Computed values

r2SCAN+rVV10 run on mercury(II) cyanamide [P2_1/c], under biaxial strain of -3% in the (010) plane finished: lowest optical-branch frequency at the BZ center (negative for an imaginary mode) = 29.20 cm^-1
rSCAN run on Mg3Pt2Cu [P4/mmm] finished: cell volume per atom = 15 Å^3/atom
LDA run on IrPt3 [P4/mmm] finished: cell volume per atom = 15 Å^3/atom
BLYP run on TaIrSi [F-43m], under biaxial strain of -0.75% in the (001) plane finished: cell volume per atom = 18 Å^3/atom [experimental value: unstrained TaIrSi (Pnma): volume 14.64 Å³/atom (diffraction)]